First-principles data

crystal  space group  case  theory  theoretical band-gap energy [eV]  expt.
NaLaHfTiO6  F-43m  -  HSE06  3.9  -
Ta2NbRu3  P4/mmm  +2.25% shear strain between [100] and [001]  revPBE  0.0  -
HgMg₂S₃  P6₃mc, no. 186  -  LDA  0.9  -
Cd₃S₅SeZn₃  P3m1, no. 156  -  HSE06@PBE  2.2  -
Al2PSb  P3m1  -1.5% uniaxial strain along [11-20]  r²SCAN  0.7  -
Fe2PtCo  Pmmm  -  LDA  0.0  -
AlLuO₈Ta₂  P2, no. 3  -  PBE  3.6  -
N₄NbTa₂Zr  Cmmm, no. 65  P = 4.5 GPa  PBEsol  0.0  -
Zn3S2Se  P3m1  +3% biaxial strain in the (0001) plane  r²SCAN  1.9  -
C₂SiZr  P3m1, no. 156  P3m1 ordering, 38% unlike pairs  GLLB-SC  1.2  -
In₃N₄Sc  Cm, no. 8  fixed In₃GaN₄ cell  LDA  0.9  -
B1 PbSe  -  -  GW (G₀W₀@PBE)  0.6  band gap = 0.26 eV (295 K, optical absorption edge)
C₇NbTa₆  Immm, no. 71  under biaxial strain of -0.5% in the (001) plane  PBEsol  0.0  -
N₂OTi₂Zr  I4mm, no. 107  under biaxial strain of +1% in the (100) plane  PBE  0.0  -
rock-salt ILi  -  P = 2 GPa  B3LYP  5.9  ILi (Fm-3m) at ambient pressure: band gap = 6.0 eV
NbO₄Sc  Pmn2₁, no. 31  -  HSE06  3.9  NbO4Sc (monoclinic wolframite-type, P2/c): band gap = 4.8 eV (powder, UV-vis diffuse reflectance)
Cd  R-3m  -  PBEsol  0.0  Cd (P63/mmc): band gap = 0 eV (a metal, no gap)
CuPt  P4/mmm, no. 123  P = 9 GPa  PBEsol  0.0  -
CdSe  P6₃mc, no. 186  fixed CdS cell  PBEsol  0.8  unstrained CdSe (α, P63mc): band gap = 1.74 eV (298 K)
NbSn3S8  -  sheet  r²SCAN  0.0  -
HfN₃Zr₂  I4/mmm, no. 139  fixed HfTi₂N₃ cell  r²SCAN  0.0  -
H₃InO₃  P2₁/c, no. 14  -  PW91  3.0  H3InO3 (Im-3): band gap = 5.17 eV
GaIn  Aem2, no. 39  -  PBEsol+D3(BJ)  0.0  -
Hg₂STe  Fmmm, no. 69  -  PBEsol  0.0  -